NbMoAl10 (space group P312), neutral antisite Nb on the Al sublattice (site 1 of 5), periodic cell with 36 atoms; r2SCAN meta-GGA; electronic density of states near the Fermi level (within about 0.4 eV) 0.293 states/eV per atom
NbBiCl (space group P3m1), sheet, 1 layer; rev-vdW-DF2; work function φ 4.06 eV
K2La2Zr3SnO12 (space group I4mm); DFT (PBE); crystal density 5.495 g cm⁻³; mean nearest-neighbor separation 2.224 Å; cell parameter a 5.842 Å; length of lattice vector c 16.65 Å; Sn–neighbour distance averaged over the 6 closest atoms 2.072 Å; Zr–neighbour distance averaged over the 6 closest atoms 2.089 Å
rock-salt HfC (space group Fm-3m), (001) surface, 13.8 Å film; DFT (PBEsol); work function φ 4.13 eV [experiment: HfC (Fm-3m): work function 3.4 eV]
KFe2As2 (space group I4/mmm); AM05; electronic density of states near the Fermi level (within about 0.2 eV) 0.890 states/eV per atom; spin polarization around the Fermi energy -66.80 %; largest on-site spin moment 0.845 μB
Ni3Sn (space group Pmmn); DFT (PBE); average volume per atom 13.0 A^3/atom [experiment: Ni3Sn (Fm-3m): volume 13.37 Å³/atom (diffraction)]
YSc4N5 (space group I4/m), O substituting for N (next to 4 Sc and 2 Y), 5% O; r2SCAN meta-GGA; cell parameter a 7.257 Å; length of lattice vector c 4.594 Å; average distance from the impurity site to the 6 nearest atoms 2.348 Å; ΔV/V (per-atom volumes) -0.346 %
GdO (space group F-43m), (110) surface, 5.7 Å film; DFT (PBE) (remark: not the ground state); largest on-site spin moment 6.746 μB
In2GaSe2S, nanosheet; SCAN (remark: doubtful); ionization potential 6.19 eV
CdHgSTe (space group P3m1), neutral antisite Cd on the Te sublattice, +0.8% biaxial strain in the (0001) plane of the ordered structure, 36-atom supercell, referenced to the pure elements; DFT (PBE) (remark: doubtful: it includes the strain energy of another functional's geometry); defect formation enthalpy ΔHf 2.02 eV
ordered Sn0.5Ge0.5Se (space group Pmn2_1); HSE06@PBE (remark: doubtful); calculated largest energy gap near the Fermi level 1.088 eV; calculated energy gap between occupied and unoccupied states 1.088 eV
SiC (space group I4/mmm), N atom occupying a C lattice site, doped at 1 in 16, biaxially strained by +2% in the (001) plane; DFT (PBEsol); cell parameter a 2.912 Å; length of lattice vector c 3.990 Å; average distance from the impurity site to the 6 nearest atoms 2.070 Å; ΔV/V (per-atom volumes) 0.059 %
NbW(110) surface (space group Cmme), t_film = 9.2 Å; DFT (PBEsol); calculated band gap Eg 0.00 eV
rock-salt CsCl (space group Fm-3m); HSE06@PBE; calculated band gap Eg 6.30 eV [experiment: CsCl (CsCl type, Pm-3m): band gap 8.3 eV (mostly low-temperature values)]
CrSi2(110) surface (space group I4/mmm), t_film = 8.7 Å; DFT (PBE) (remark: doubtful); mean nearest-neighbor separation 2.431 Å; film thickness (nucleus to nucleus) 6.614 Å; shortest interatomic distance d_min 2.403 Å
ordered Mo0.5W0.5Te2, nanosheet; DFT-LDA; ionization potential 5.07 eV